Measurements on unstrained CaCd2As2 (P-3m1) find a volume of 23.99 Å³/atom (diffraction).
Q: What does DFT (PBE) give for the calcium cadmium arsenide CaCd2As2 [P-3m1] (ε_biax = -1.5% in the (0001) plane)?
A: The volume per atom is 24.3 A^3/atom.